Pb3Si5 (space group Pmm2), +0.5% uniaxial strain along [100]
functional: r2SCAN
volume: 26.9 Å^3/atom

2H-WSe2
functional: PBE+D3(BJ)
volume: 19.9 Å^3/atom
expt.: volume = 20.26 Å³/atom (diffraction)

spinel CdAl2O4 (space group Fd-3m), -1.6% uniaxial strain along [001]
functional: LDA
volume: 10.2 Å^3/atom

Fe3PtPdNi (space group Amm2), -1.6% uniaxial strain along [100]
functional: SevenNet-0 (machine-learned potential)
volume: 12.9 Å^3/atom

corundum-type Ti2O3 (space group R-3c)
functional: GFN1-xTB (tight binding)
volume: 9.5 Å^3/atom
expt.: volume = 10.53 Å³/atom (diffraction)

TaHf2NbC4 (space group No. 47)
functional: r2SCAN
volume: 12.8 Å^3/atom

Sn3Ge3Si4 (space group Imm2), -1.5% biaxial strain in the (001) plane
functional: PBE
volume: 25.3 Å^3/atom

ordered Zr0.25Ti0.75O2 (space group No. 21), uniaxially strained by -0.8% along [001]
functional: PET-OMat-S (machine-learned potential)
volume: 12.4 Å^3/atom

ZrTaHf2N4 (space group No. 166)
functional: PET-OMAD-S (machine-learned potential)
volume: 11.2 Å^3/atom

NbF5 (space group No. 87)
functional: PET-OMat-S+D3(BJ) (machine-learned potential)
volume: 14.9 Å^3/atom
expt.: NbF5 (C2/m): volume = 14.72 Å³/atom (diffraction)

Zr2MoRh3 (space group No. 166)
functional: PBE
volume: 17.0 Å^3/atom

Ga3AsP2O12 (space group No. 5), ε_biax = +0.8% in the (001) plane
functional: PBEsol
volume: 13.4 Å^3/atom

SnMgO2 (space group No. 99), under 6 GPa pressure
functional: r²SCAN+D3(BJ)
volume: 14.6 Å^3/atom

FePtMn (space group Imm2)
functional: PBE
remark: not the ground state
volume: 14.0 Å^3/atom

Al4Se3Te3 (space group P2/m)
functional: PBE+D3(BJ)
volume: 24.1 Å^3/atom

LuZrPtAu3 (space group Cm)
functional: PET-MAD-S 1.6 (machine-learned potential)
volume: 19.0 Å^3/atom